First-principles data

Calculations on Sn3GeTe4 (R3m) with r²SCAN+rVV10 yield a volume of 30.6 Å3/atom.
Calculations on TaSi (C2/m) (no spin) with r2SCAN yield a volume of 15.9 Å3/atom.
With r2SCAN, we obtain for GeMn₄ (C2/m, No. 12) a volume of 15.1 Å3/atom.
Calculations on rhombohedral bismuth(III) telluride with rev-vdW-DF2 yield a volume of 34.9 Å3/atom. As measured, it has a volume of 33.95 Å³/atom (diffraction).
With r2SCAN, we obtain for Be₃₆C₂₈Mg₂Ta₉ (P4/mmm, No. 123) a volume of 8.1 Å3/atom.
With r²SCAN+rVV10, we obtain for Mo₂O₇W (P1̄, No. 2) a volume of 11.3 Å3/atom.
With r²SCAN+U, we obtain for O₃ScV (P6₃mc, No. 186) a volume of 11.3 Å3/atom.
With r²SCAN+rVV10, we obtain for lanthanum sesquisulfide (La₂S₃) (P4̄m2, No. 115) (no spin) a volume of 26.0 Å3/atom. In experiments on La2S3 (Pnma), the volume is 25.78 Å³/atom (diffraction).
With r²SCAN+U, we obtain for BaCo₂GeO₆ (Pbcm, No. 57) a volume of 13.0 Å3/atom.
Calculations on Li2FeF4 (Cmmm) with r²SCAN+U yield a volume of 14.5 Å3/atom.
Calculations on LaO₆TaTc (P1, No. 1) with r2SCAN yield a volume of 13.3 Å3/atom.
Calculations on LiYCu2O4 (I4/mmm) with r²SCAN+U yield a volume of 10.8 Å3/atom.